Calculated properties

tetragonal Pt2Cu5Ni (space group I4/mmm, No. 139), (100) biaxial strain, ε = +1% / DFT (r2SCAN) (remark: doubtful: the average over energy may be far from the value at the Fermi level itself, and can even change the other way) / average DOS within approximately ±0.2 eV of the Fermi level 0.664 states/eV per atom
monoclinic Sr2Zn2In2Al3Ga (space group C2, No. 5) / DFT (r2SCAN) / mean radius of the first coordination shell around the aluminum site 2.811 angstrom
burnt lime (CaO), -1.5% [110] uniaxial strain / hybrid DFT (HSE06) / calculated bandgap energy 5.20 eV; vs measured: unstrained CaO (NaCl type, Fm-3m): band gap = 7.0 eV (approximate value)
InAl2PAs2 (space group I-4m2), on the lattice of GaAl2PAs2 / DFT (LDA) / calculated Eg (direct) 1.287 eV
rhombohedral Ti2V3Mn (space group R-3m, No. 166) / HSE12 / average DOS within approximately ±0.2 eV of the Fermi level 0.693 states/eV per atom
AuGeSb (space group P3m1) / optB86b-vdW / formation enthalpy 0.02 eV atom⁻¹
SnMoTe4 (space group Cm) / hybrid DFT (HSE06) / calculated bandgap energy 0.00 eV
tetragonal AgHg2GaTe4 (space group I-42m, No. 121) / DFT (r2SCAN) / cell volume per atom 33.0 Å³/atom
orthorhombic Ir3PtAl4 (space group Pmmm, No. 47) / DFT (PBEsol) / bulk modulus K 234 GPa
orthorhombic Ru2ZrN (space group Cmmm, No. 65) / MACE-MPA-0 (machine-learned potential) / bulk modulus K 190 GPa
tetragonal Ta8AlGaGe2 (space group P422, No. 89), (001) biaxial strain, ε = +1.2% / DFT (r2SCAN) (remark: without LO-TO splitting) / highest optical phonon frequency at Γ 429 cm-1
tetragonal YMn2Si2 (space group I4/mmm, No. 139) / RPA@PBEsol (remark: doubtful: it includes the strain energy of another functional's geometry) / formation enthalpy -0.63 eV atom⁻¹
Ca2PdNiZn (space group Imm2), at 5 GPa / vdW-DF-cx / average DOS within approximately ±0.2 eV of the Fermi level 0.449 states/eV per atom
TiTaNbRu3 (space group P3m1) / optB86b-vdW / formation enthalpy -0.41 eV atom⁻¹
rhombohedral Ba2AsI (space group R-3m, No. 166) / DFT (PBEsol) (remark: without LO-TO splitting) / highest optical phonon frequency at Γ 136 cm-1
rhombohedral TlBiF6 (space group R-3m, No. 166) / QSGW / calculated bandgap energy 6.12 eV
rhombohedral InAl4N5 (space group R3m, No. 160) / LAK / calculated bandgap energy 2.05 eV; vs measured: Al0.8In0.2N (alloy, P63mc): band gap = 4.44 eV (film, in the basal plane, 300 K, spectroscopic ellipsometry)
monoclinic ZrTi3N4O2 (space group Cm, No. 8) / MACE-MPA-0 (machine-learned potential) / GH 78.23 GPa / VRH Young's modulus 197.4 GPa / max. Γ phonon freq. (computed cell) 622.1 cm-1 / Voigt-Reuss-Hill Poisson ratio ν_VRH 0.262 / speed of sound (longitudinal, polycrystalline) 7.342 km/s / polycrystalline transverse sound velocity 4.170 km/s
monoclinic YGaSi2O7 (space group C2, No. 5) / PET-OMAD-S (machine-learned potential) / polycrystalline transverse sound velocity 3.786 km/s / θD from elastic constants 561.0 K
Cs4STe (space group R-3m) / DFT (PBEsol) / cell volume per atom 49.7 Å³/atom
orthorhombic SnHgSeTe (space group Pmc2_1, No. 26) / optB88-vdW / cell volume per atom 30.4 Å³/atom
B2 iron monoaluminide / DFT (r2SCAN) / average DOS within approximately ±0.2 eV of the Fermi level 1.060 states/eV per atom / average vF 3.125 10⁵ m/s / spin polarization P close to the Fermi level -82.33 % / maximum local spin moment 0.876 μB; vs measured: ordered moment = 0 μB (for Fe)
monoclinic Nb2Ta3 (space group C2/m, No. 12) / DFT (PBEsol) / θD from elastic constants 265.9 K
tetragonal Li2InGaSe4 (space group I-4, No. 82) / r2SCAN+D4 / average high-frequency dielectric constant 5.339 / long-wavelength refractive index n∞ averaged over polarisation directions 2.311 / extraordinary minus ordinary refractive index 0.082
orthorhombic SrLaSi2 (space group Pmc2_1, No. 26) / DFT (PBEsol) / formation enthalpy -0.61 eV atom⁻¹
hexagonal MgCu2Zn3 (space group P6/mmm, No. 191) / r2SCAN+SOC / average DOS within approximately ±0.2 eV of the Fermi level 0.258 states/eV per atom
rhombohedral Li2CuRh3S6 (space group R-3, No. 148) / WC / electron effective mass m* 0.32 m0
Ca3CdO4 (space group Pmmm), -1.5% biaxial strain in the (001) plane / r2SCAN+D3(BJ)-ATM / calculated Eg (direct) 3.421 eV
trigonal TiTa2V3C3 (space group P3m1, No. 156) / PET-OMat-S (machine-learned potential) / min. optical phonon freq. at Γ (imag. as negative) 46.16 cm-1
HfPdCuIn (space group F-43m), +4.5% biaxial strain in the (110) plane / SevenNet-l3i5 (machine-learned potential) / cell volume per atom 17.8 Å³/atom
monoclinic In3Ga3Sb5P (space group Cm, No. 8) / PET-OMat-S+D3(BJ) (machine-learned potential) / bulk modulus K 48 GPa
titanium(III) nitride (TiN), (001) biaxial strain, ε = +1% / hybrid DFT (HSE06) / average DOS within approximately ±0.2 eV of the Fermi level 0.336 states/eV per atom / average vF 8.928 10⁵ m/s